Formula; Symmetry; System; Method; Remark; Magnetic moment per atom [μB per atom]; experiment
Ni5O8; C2/m; (100) surface, 9.0 Å film; DFT-HSE06; not the ground state; 0.3; -
MnInSn; P4/mbm; -; BEEF-vdW; -; 0.7; -
ErCo2Ge2; #139; -; DFT-PBEsol; -; 0.5; saturation moment per atom 1.6 μB (in a saturating field, in the basal plane, 1.85 K, SQUID magnetisation isotherm)
NbFeIrAl; F-43m; (110) surface, 8.6 Å film; r2SCAN+rVV10; -; 0.4; -
PtSn2V2Se10; #8; freestanding sheet, 1L; DFT (LDA); not the ground state; 0.1; -
(101)-oriented CaCoSb2 surface; #129; thickness t = 7.8 Å; HISS; -; 0.6; -
Ru2IrO6; -; (0001) slab, t_film ≈ 8 Å, surface ∥ parent {111}_cubic, outermost O → Se; rMS-RPBEl; -; 0.3; -
HfTi2VO8; -; (001) slab, thickness t ≈ 10 Å (ordered-cell indices); DFT-r2SCAN; -; 0.1; -
(101)-oriented FeNi5 surface; #123; thickness t = 11.9 Å; DFT-PBEsol; -; 1.0; -
(110)-oriented ScZrRuFe surface; #216; thickness t = 11.1 Å; HSE03; -; 0.5; -
(11-20)-oriented RuAgCu2 surface; #156; thickness t = 6.6 Å; DFT-PBEsol; -; 0.0; -
(110)-oriented V4Ru3Co surface; #123; thickness t = 6.3 Å; DFT-PBEsol; -; 0.1; -
(110)-oriented MgRuCoGe surface; #216; thickness t = 6.3 Å; PBEsol+SOC; -; 0.2; -
CoAg; P-3m1; -; DFT-HSE06; -; 1.0; -
(10-10)-oriented FeCo3Pd2 surface; #164; thickness t = 4.5 Å; DFT-r2SCAN; -; 1.6; -
(110)-oriented Sc5IrIn4 surface; #123; thickness t = 8.9 Å; DFT-r2SCAN; doubtful: a missing or small moment may come from starting with too little spin, or none; 0.0; -
LaPtAs; -; (110) film, about 7 Å thick (on the ordered crystal's own axes), with Gd for the outermost La; DFT-r2SCAN; -; 0.9; -
(110)-oriented zircon-type ytterbium orthovanadate surface; -; thickness t = 9.9 Å; MS-PBEl; 4f moments left out; 0.0; -
(11-20)-oriented AcCuF6 surface; #166; thickness t = 10.7 Å; DFT-r2SCAN; -; 0.2; -
FePb; P6/mmm; -; DFT-PBEsol; -; 1.1; -
(10-10)-oriented LiCrSe2 surface; #164; thickness t = 9.5 Å; DFT-PBEsol; -; 0.8; -
(100)-oriented Ba2CuGe2O7 surface; #113; thickness t = 8.5 Å; SOGGA; -; 0.1; -
Ir2Co3Ag; #156; -; DFT-r2SCAN; -; 1.2; -
Li3CuAgO4; #8; -; DFT-PBEsol; -; 0.1; -
Na2UI6; #148; -; LDA+U; -; 0.2; -
(111)-oriented MnIr3 surface; #221; thickness t = 8.7 Å; vdW-DF-cx; -; 0.6; -
YVGe; P4/nmm; (100) surface, 3.9 Å film; DFT (LDA); -; 0.2; -
Co2Ge3O8; #12; -; DFT-r2SCAN; -; 0.5; -
TaVGe; #189; -; DFT-HSE06; -; 0.5; -
CoPd5; #65; -; DFT-HSE06; -; 0.7; -
FeIr2Rh; I4/mmm; (100) surface, 3.8 Å film; r2SCAN+rVV10; -; 1.0; -
MnFe2Ge; -; (110) slab, around 8 Å in thickness; DFT-HSE06; -; 2.2; -